compound	symmetry	case	theory	remark	result	expt.
NbAuIn	P6<sub>3</sub>/mmc, no. 194	-	MS1	-	volume 18.4 Å³ per atom	-
Cd<sub>6</sub>S<sub>2</sub>Se<sub>3</sub>Te	Cm, no. 8	+1.6% biaxial strain parallel to (001), zero out-of-plane strain	GW (G0W0 from r2SCAN)	-	calculated smallest direct gap 1.252 eV	-
SrSb<sub>2</sub>O<sub>4</sub>	R-3m, no. 166	-	HSE06+D3	-	calculated smallest direct gap 3.499 eV	-
TaRu<sub>2</sub>Ni<sub>3</sub>Al<sub>4</sub>	P4mm, no. 99	-	GGA-PBEsol	-	reflectance at 589 nm 48.08 %; refractive index at 589 nm 2.941; extinction coefficient at 589 nm 2.670; refractive index at 193 nm 1.774; extinction coefficient at 193 nm 2.333	-
Ca<sub>2</sub>Pd<sub>2</sub>InSn<sub>3</sub>	Cm, no. 8	-	LDA	doubtful: it includes the strain energy of another functional's geometry	formation energy -0.73 eV per atom	-
CoFe<sub>7</sub>B<sub>4</sub>	Amm2, no. 38	-	r²SCAN	-	magnetic moment 1.42 μB per atom	-
HfTiMoS<sub>6</sub>	R3, no. 146	-	rVV10	-	magnetic moment 0.20 μB per atom	-
η-AuSn<sub>4</sub>	Ccce, no. 68	-	HSE06	-	volume 25.4 Å³ per atom	AuSn4 (Aea2): volume 24.84 Å³/atom (diffraction)
SrN (strontium mononitride)	C2/m, no. 12	applied [100]–[010] shear of +2.25%	CHGNet 0.3.0 (machine-learned potential)	-	energy relative to the unstrained cell 0.148 meV/atom; shear stress 0.049 GPa	-
Ti<sub>5</sub>Pt	C2/m, no. 12	constrained to the V<sub>5</sub>Pt lattice	r²SCAN	-	bulk modulus 259 GPa	-
Pt<sub>2</sub>Si<sub>3</sub>	P6<sub>3</sub>/mmc, no. 194	external pressure of 8 GPa	M06-SX	-	density of states within about 0.2 eV of the Fermi level 0.184 states/eV per atom	-
ordered Sn<sub>0.375</sub>Ge<sub>0.625</sub>Se	P1, no. 1	-	sX-LDA	doubtful: the k-points may have missed a band edge, or a crossing of bands	calculated band gap 1.07 eV	-
orthorhombic ordered CuIn0.25Ga0.25Al0.5S2	Amm2, no. 38	-	HSE06	-	calculated band gap 2.00 eV	-
skutterudite LaOs<sub>4</sub>As<sub>12</sub>	-	under uniaxial strain of -2.4% in the [111] direction, other dimensions fixed	r²SCAN	-	density of states within about 0.4 eV of the Fermi level 0.543 states/eV per atom; energy relative to the unstrained cell 8.759 meV/atom; uniaxial stress, positive in tension -6.478 GPa	-
TiWIr<sub>6</sub>	P-6m2, no. 187	-	HSE06	-	density of states within about 0.2 eV of the Fermi level 0.279 states/eV per atom; shear modulus (Hill average) 224.2 GPa; Young's modulus (Hill average) 559.4 GPa; elastic constant C11 692.7 GPa; elastic constant C12 213.8 GPa; elastic constant C13 190.1 GPa	-
CsIF	I4/mmm, no. 139	-	HSE06	-	calculated smallest direct gap 3.169 eV; shear modulus (Hill average) 6.10 GPa; Young's modulus (Hill average) 16.40 GPa; elastic constant C11 23.14 GPa; elastic constant C12 8.98 GPa; elastic constant C13 14.06 GPa	-